Calculated properties

## Rb3AsS4 (I-43m)
PBEsol results
reciprocal of the direction-averaged inverse hole effective mass: 1.808 m_0
second-order elastic constant C11: 36.31 GPa
second-order elastic constant C12: 5.17 GPa
second-order elastic constant C44: -4.66 GPa

## Nb3Au2 (I4/mmm), -3% [001] uniaxial strain
LAK results
calculated band gap: 0.0 eV

## BaLaNO (R3m), -2.4% biaxial strain in the (0001) plane
PBEsol results
reciprocal of the direction-averaged inverse hole effective mass: 1.028 m_0
E_strain: 13.58 meV atom⁻¹
average in-plane stress (tensile positive): -4.674 GPa

## Hg3ZnS2Se2 (Cmm2)
r2SCAN+rVV10 results
remark: doubtful: the gap is so narrow that the bands may be crossed or inverted
calculated band gap: 0.1 eV

## FePt3 (I4/mmm)
LDA results
D(E) averaged from about 0.2 eV below to about 0.2 eV above EF: 1.170 states/eV per atom
average vF: 2.821 10⁵ m/s
spin polarisation near the Fermi level: -8.48 %
largest on-site spin moment: 2.985 μ_B
E_MCA (positive: easy axis, negative: easy plane): -0.243 meV atom⁻¹
Ku: -2.785 MJ/m³
measured: FePt3 (Cu3Au type, Pm-3m): ordered moment = 3.3 μB (for Fe, atomically ordered, neutron diffraction); FePt3 (chemically disordered, Fm-3m): magnetic anisotropy constant = 0.006 MJ/m³ (film, uniaxial Ku, disordered by ion irradiation)

## C2F6Se (P2_1/m), under an applied pressure of 3 GPa
GLLB-SC results
CBM effective mass: 2.84 m_0

## BaCaAg2As2 (P-3m1), -1.5% [11-20] uniaxial strain
HSE06 results
atomic volume: 25 Å³/atom

## InAlPAs (P3m1)
LDA results
CBM effective mass: 0.09 m_0

## Ca2SnTe3 (P-3m1)
SCAN results
reciprocal of the direction-averaged inverse hole effective mass: 0.331 m_0

## CsTlTcFCl5 (Imm2)
r2SCAN+SOC results
D(E) averaged from about 0.4 eV below to about 0.4 eV above EF: 0.859 states/eV per atom

## pyrite-type GeN2 (Pa-3), -3% uniaxial strain along [111]
HSE06 results
calculated band gap: 4.2 eV

## Y2TaP3O (Immm)
LDA results
D(E) averaged from about 0.2 eV below to about 0.2 eV above EF: 0.140 states/eV per atom

## BaAg2IrF8 (P2/m), biaxially strained by +4.5% in the (100) plane, cell otherwise fixed
PBEsol results
D(E) averaged from about 0.4 eV below to about 0.4 eV above EF: 0.425 states/eV per atom
spin polarisation near the Fermi level: -55.50 %
largest on-site spin moment: 0.461 μ_B
E_strain: 19.75 meV atom⁻¹
average in-plane stress (tensile positive): 4.145 GPa

## C14H16Cl2N2O6 (P-1), under an applied pressure of 4 GPa
LDA results
remark: doubtful
reciprocal of the direction-averaged inverse hole effective mass: 3.078 m_0

## W2Mn4GeSi (P4/mmm)
PET-OMat-S (machine-learned potential) results
remark: without LO-TO splitting
highest phonon wavenumber at q = 0 (without LO–TO splitting): 340 1/cm

## C14H10Br4FeS9 (P-1), under an applied pressure of 4 GPa
vdW-DF-cx results
atomic volume: 13 Å³/atom
measured: C14H10Br4FeS9 (P-1) at ambient pressure: volume = 16.32 Å³/atom (296 K, diffraction)